We ran mBEEF on Pt10CuNi (space group P2/m, monoclinic) and found that its calculated band gap is 0.00 eV.
When Ta7Nb (space group C2/m) is calculated with vdW-DF-C09, the density of states within about 0.2 eV of the Fermi level is 1.366 states/eV per atom.
We ran MACE-MPA-0 (machine-learned potential) on CoPt (space group P4/mmm, tetragonal) (same cell size and shape as RuPt) and found that its lowest optical phonon at the zone centre (negative if imaginary) is 116.0 cm⁻¹.
When CsTlRuBr6 (space group I-4m2) is calculated with DFT-r2SCAN, the lattice constant a is 7.427 Å, the lattice constant c is 10.50 Å, the density is 5.261 g/cm³ and the mean distance to the nearest neighbour is 2.765 Å.
We ran DFT-r2SCAN on Lu8O8H7F (space group R3m, rhombohedral) (at a pressure of 10 GPa) and found that its hole mass (harmonic mean over directions) is 1.243 m_e.
When TcPdO4 (space group P21/c, monoclinic) is calculated with PBEsol+DMFT, the largest lasting moment of a d shell in the paramagnet is 0.603 μB, the largest instantaneous moment of a d shell is 1.808 μB and the mass enhancement of the quasiparticles is 1.544.
When Mn2Co21B6 (space group Fm-3m) (-1.5% biaxial strain in the (001) plane) is calculated with DFT-PBEsol, the net magnetic moment is 0.81 μB/atom.
We ran DFT-HSE06 on Ga4NP2As (space group Pmm2, orthorhombic) (remark: doubtful: it includes the strain energy of another functional's geometry) and found that its formation energy is -0.37 eV/atom.
When CrPd5As (space group P4/mmm, tetragonal) is calculated with DFT-PBEsol (remark: not the ground state), the density is 10.35 g/cm³, the mean distance to the nearest neighbour is 2.553 Å, the lattice constant a is 3.923 Å, the lattice constant c is 6.869 Å and the mean distance from the Pd site to its first shell of neighbours is 2.716 Å.
When Se2S (space group P21) (at 8 GPa) is calculated with rev-vdW-DF2 (remark: doubtful), the hole mass (harmonic mean over directions) is 0.171 m_e.
We ran DFT-PBEsol on orthorhombic KCNS (uniaxial strain ∥ [100]: +3%, transverse dimensions constant) (remark: doubtful) and found that its hole mass (harmonic mean over directions) is 1.565 m_e.
When SO3 (space group P-421c, tetragonal) (at a pressure of 3 GPa) is calculated with r2SCAN+D3(BJ), the volume is 11.6 Å³/atom. In experiments on SO3 (Pna21) at ambient pressure, the volume is 14.34 Å³/atom (diffraction).
When MoW5Ir4Ni2 (space group Cm) (+2.4% biaxial strain in the (001) plane) is calculated with DFT (LDA), the density of states within about 0.4 eV of the Fermi level is 0.792 states/eV per atom.
When Ag2CdZn3Ga2S8 (space group P1) is calculated with DFT-r2SCAN, the lattice constant a is 6.419 Å, the lattice constant b is 6.681 Å, the lattice constant c is 7.915 Å, the density is 4.502 g/cm³, the mean distance to the nearest neighbour is 2.336 Å and the shortest distance from Cd to its first shell of neighbours is 2.517 Å.
We ran LAK on Pb3SnHgSe5 (space group R3m, rhombohedral) (remark: doubtful: it includes the strain energy of another functional's geometry) and found that its formation energy is -0.41 eV/atom.
We ran DFT-HSE06 on WAs (space group Cmcm, orthorhombic) ((001) biaxial strain, ε∥ = +3%, ε⊥ = 0) and found that its density of states within about 0.4 eV of the Fermi level is 0.405 states/eV per atom, its energy relative to the unstrained cell is 41.05 meV/atom and its mean in-plane stress, positive in tension is 12.92 GPa.
When In2Te2ClBr (space group Cm, monoclinic) is calculated with rVV10, the volume is 34.8 Å³/atom.
When stannite Cu2CdGeSe4 ((100) in-plane biaxial strain of -3%) is calculated with SOGGA, the volume is 21.9 Å³/atom.
We ran DFT-PBEsol on Ca6IrO (space group P-31m, trigonal) (remark: without LO-TO splitting) and found that its highest zone-center phonon frequency is 253 cm-1.
We ran MACE-MPA-0 (machine-learned potential) on Sc2TiBiO6 (space group R3, rhombohedral) and found that its lowest optical phonon at the zone centre (negative if imaginary) is 66.11 cm⁻¹.
When Cs2KSnOF5 (space group I4mm, tetragonal) is calculated with DFT-HSE06, the bulk modulus is 29 GPa.
When TaRh2 (space group Cmmm, orthorhombic) ((100) in-plane biaxial strain of +0.75%) is calculated with DFT-r2SCAN, the density of states within about 0.2 eV of the Fermi level is 0.468 states/eV per atom, the energy relative to the unstrained cell is 1.841 meV/atom and the mean in-plane stress, positive in tension is 2.674 GPa.
We ran DFT-r2SCAN on K2TeO2F4 (space group I4/m, tetragonal) and found that its density is 3.420 g/cm³, its mean distance to the nearest neighbour is 2.090 Å, its lattice constant a is 5.658 Å, its lattice constant c is 9.518 Å and its mean distance from the K site to its 8 nearest neighbours is 2.848 Å.
We ran HSE06+D3 on CO2 (space group R-3c, rhombohedral) (at a pressure of 3 GPa) and found that its calculated band gap is 8.62 eV.